Simulation summary

When InB3P4 in P-43m (+1.6% [111] uniaxial strain) is calculated with CHGNet 0.3.0+D3(BJ) (machine-learned potential), the mean atomic volume is 14.0 Å³ per atom.

We ran PBE on Y2CdP2Br2 in R3m ((0001) biaxial strain, ε = +0.75%) and found that its mean atomic volume is 30.3 Å³ per atom.

When Y2NiCoO6 in P-6m2 is calculated with MACE-MPA-0 (machine-learned potential) (remark: not the ground state), the lowest zone-centre optic mode frequency (negative when imaginary) is -46.42 1/cm.

When Hf2CB in R-3m is calculated with PBE, the formation energy per atom is -0.72 eV atom⁻¹.

We ran PET-OMat-S (machine-learned potential) on rutile VO2 in P42/mnm (remark: doubtful: it relaxed to a cell whose proportions differ from the given one's by over 8%) and found that its mean atomic volume is 10.3 Å³ per atom. In the lab, VO2 (P42/mnm) shows a volume of 9.77 Å³/atom (diffraction).

We ran BLYP on Ta2NbSi6 in C222 (+2% biaxial strain in the (001) plane, other dimensions held) and found that its density of electronic states g(E) within roughly 0.2 eV on either side of the Fermi level is 0.333 states/eV per atom.

We ran HSE03 on Ge3Si3N8 in P-6 and found that its calculated band gap is 4.28 eV.

When α-MnAs is calculated with AM05, the formation energy per atom is -0.23 eV atom⁻¹. As measured, MnAs (P63/mmc) has a formation enthalpy of -14 kcal/mol, or -0.304 eV/atom (298 K).

We ran rev-vdW-DF2 on IrCo7 in Fmmm and found that its density of electronic states g(E) within roughly 0.2 eV on either side of the Fermi level is 1.486 states/eV per atom, its electron spin polarization in an energy window around E_F is -34.03 % and its largest local magnetic moment (spin contribution) is 1.601 μB.

When V2NbCN2 in Pm is calculated with r2SCAN, the mean atomic volume is 10.3 Å³ per atom.

We ran PBE on rutile SnO2 (+1.5% [100] uniaxial strain) and found that its mean atomic volume is 12.9 Å³ per atom. As measured, unstrained SnO2 (P42/mnm) has a volume of 11.92 Å³/atom (diffraction).

We ran HSE06 on beta-quartz SiO2 ([1-100] axis strained by +1.5%, remaining dimensions unchanged) and found that its calculated band gap is 7.44 eV. Experimentally, unstrained SiO2 (phase not stated) has a band gap of 9.0 eV (300 K).

We ran r²SCAN+D3(BJ)-ATM on LiNbS3 in R3c (-4.5% biaxial strain in (0001), no Poisson relaxation) and found that its hole eff. mass (directional harmonic avg.) is 0.563 m_e, its E(ε) − E(0) is 33.57 meV per atom and its mean in-plane stress σ_∥ (positive = tensile) is -6.933 GPa.

We ran r²SCAN+rVV10 on LaLuTa2O8 in C2 and found that its hole eff. mass (directional harmonic avg.) is 2.040 m_e.

When GaAl2As3 in P3m1 (on the lattice of GaAl2P3) is calculated with PBEsol0, the calculated band gap is 2.57 eV.

When TaSiC2 in P3m1 (+0.75% [0001] uniaxial strain) is calculated with PBE, the mean transverse strain ε_trans is -0.156 %.